Computed values

formula; space group; system; measured; functional; remark; result
rhodochrosite (MnCO3); R-3c, No. 167; spins ferromagnetic; MnCO3 (calcite, R-3c): ordered moment = 5 μB (for Mn); PBE+U; -; maximum local spin moment 4.658 μB
WS2; -; 2D form, +1.5% uniaxial strain in its plane, at right angles to a shortest lattice vector; -; GGA-PBE; -; "E_strain 2.825 meV per atom; in-plane uniaxial stress (+ tensile, − compressive) 2.035 N/m"
MoReS3Se; P3m1; +0.5% biaxial strain in the (0001) plane; -; DFT-LDA; -; D(E) averaged from about 0.2 eV below to about 0.2 eV above EF 0.427 states/eV per atom
TlCl; Fm-3m, No. 225; +2.25% uniaxial strain along [001]; unstrained TlCl (NaCl structure, Fm-3m): density = 6.37 g/cm³; GGA-PBE; -; "theoretical density 5.665 g/cm3; average nearest-neighbor distance ⟨dNN⟩ 3.247 Å; shortest bond length from Tl to its first coordination sphere 3.247 Å; maximum first-shell Tl–neighbour separation r_max 3.334 Å; strain averaged over the two transverse directions -0.413 %"
KBiHf2O6; Pmm2, No. 25; +3% uniaxial strain along [010], other dimensions held; -; SevenNet-0 (machine-learned potential); -; "E_strain 8.292 meV per atom; uniaxial stress (tension positive) 5.912 GPa"
AlN; -; -; C33 = 388.5 GPa (single crystal, ultrasonic pulse-echo), C44 = 120 GPa (wurtzite, 300 K), Poisson's ratio = 0.234 (polycrystal, ultrasonic), Knoop hardness = 1200 kgf/mm² (ceramic, 100 g load), longitudinal speed of sound = 11354 m/s (wurtzite), transverse speed of sound = 6.396 km/s (single crystal, average of measured single-crystal elastic constants); GGA-PBEsol; -; "elastic tensor component C33 353.3 GPa; elastic tensor component C44 111.1 GPa; Poisson's ratio (Voigt–Reuss–Hill average) 0.252; hardness (Vickers, empirical estimate) 17.98 GPa; longitudinal wave speed cL in a polycrystal 10.51 km/s; shear sound speed (polycrystalline) 6.050 km/s"
PdNi3Si8; Cmmm, No. 65; -; -; SCAN; -; D(E) averaged from about 0.4 eV below to about 0.4 eV above EF 0.285 states/eV per atom
Pt3Pd2Ni2; R3m, No. 160; -; -; EAM (force field); -; "modulus of rigidity (Hill average) 58.89 GPa; Young's modulus (Voigt–Reuss–Hill average) 161.7 GPa; elastic tensor component C11 307.0 GPa; elastic tensor component C12 174.3 GPa; elastic tensor component C13 159.5 GPa; elastic tensor component C33 303.4 GPa"
NbRu2Co; P4/mmm; -; -; GGA-PBEsol; -; "elastic tensor component C13 234.3 GPa; elastic tensor component C33 389.2 GPa; elastic tensor component C44 187.6 GPa; Drude plasma energy ħω_p averaged over directions 6.696 eV; unscreened plasma energy in the basal plane 6.731 eV; bare c-axis plasma frequency ωp,c 6.625 eV"
W2Mo2SSe7; Pm; +3% biaxial strain in the (001) plane; -; PBE+D3(BJ); -; "hole effective mass mh* harmonically averaged over directions 0.720 mₑ; E_strain 23.44 meV per atom; average in-plane normal stress (+ tensile, − compressive) 6.315 GPa"
Fe2P-type Pt2Ge; P-62m, No. 189; -; -; DFT-LDA; -; D(E) averaged from about 0.2 eV below to about 0.2 eV above EF 0.230 states/eV per atom
GaAl2PAs2; Cm, No. 8; -; -; GGA-PBEsol; without LO-TO splitting; top zone-centre optical mode 415 cm^-1
WSi; P-6m2, No. 187; -; -; rSCAN; -; heat of formation -0.05 eV per atom
Sc4InN5; R-3m, No. 166; -2% biaxial strain in the (0001) plane; -; MACE-MPA-0 (machine-learned potential); -; "E_strain 14.10 meV per atom; average in-plane normal stress (+ tensile, − compressive) -9.917 GPa"
Si3C2; Cm, No. 8; +0.8% uniaxial strain along [010]; -; MEAM (force field); doubtful: it relaxed to a cell whose proportions differ from the given one's by over 8%; cell volume per atom 12.0 A^3/atom
CrNi3; R-3m, No. 166; -3.6% biaxial strain in the (0001) plane; -; r2SCAN meta-GGA; -; magnetic moment per atom 0.40 μ_B/atom
KLiTa2O6; Pmm2, No. 25; -; -; GGA-PBE; -; heat of formation -2.67 eV per atom
Ba2ZrTiO6; P4/mmm, No. 123; +1.5% uniaxial strain along [110]; -; GGA-PBEsol; -; cell volume per atom 13.8 A^3/atom
AlB2; P6/mmm, No. 191; -1.5% biaxial strain in the (0001) plane; -; GGA-PBEsol; -; lattice strain Δd/d0 of the (0001) planes -0.006 %
TlCuO; Cmme, No. 67; -; -; GGA-PBE; -; "theoretical density 7.503 g/cm3; average nearest-neighbor distance ⟨dNN⟩ 2.080 Å; lattice parameter a 6.561 Å; unit-cell edge length b 8.774 Å; lattice constant c 4.366 Å"
WMoS2Se2; P-6m2, No. 187; at 6 GPa; -; PBE+D3(BJ); -; "lattice parameter a 3.161 Å; lattice constant c 11.83 Å; theoretical density 8.139 g/cm3; average nearest-neighbor distance ⟨dNN⟩ 2.450 Å; shortest bond length from Se to its first coordination sphere 2.507 Å; maximum first-shell Se–neighbour separation r_max 2.507 Å"
GdPd2C2; Fddd; -; -; PBE+U; -; heat of formation 0.43 eV per atom
GaAl4P5; Imm2, No. 44; -; -; DFT-LDA; -; "longitudinal wave speed cL in a polycrystal 7.487 km/s; shear sound speed (polycrystalline) 4.196 km/s; Debye characteristic temperature from elastic data 511.6 K"
TiSiO4; C2; -1% biaxial strain in the (010) plane; -; WC; doubtful; conduction-band effective mass 1.94 mₑ
CuAu2Sb2; I4/mmm, No. 139; on the lattice of LiAu2Sb2; -; GGA-PBE; -; calculated E_gap 0.00 eV
Zn4SeTe3; P4mm, No. 99; -; -; MS2; doubtful: it includes the strain energy of another functional's geometry; heat of formation -0.33 eV per atom
YLuO3; P-3m1, No. 164; on the lattice of LaLuO3; -; GGA-PBE; -; calculated E_gap 3.64 eV
CeLaTe6; -; 2D form, +1% biaxial strain in its plane; -; r2SCAN meta-GGA; doubtful; "D(E) averaged from about 0.2 eV below to about 0.2 eV above EF 0.342 states/eV per atom; spin polarization ratio near the Fermi energy 43.44 %"
InTaS2Se2; Pm, No. 6; +0.5% biaxial strain in the (100) plane; -; r2SCAN+rVV10; -; calculated E_gap 0.32 eV
LiBGeO4; I-4; -; -; HSE06@PBE; -; calculated E_gap 6.43 eV
Li2SrTaNbS7; Cmmm, No. 65; -; -; GGA-PBE; -; calculated E_gap 0.00 eV
Zn2SSe; R3m, No. 160; -; -; GGA-PBE; -; heat of formation -0.76 eV per atom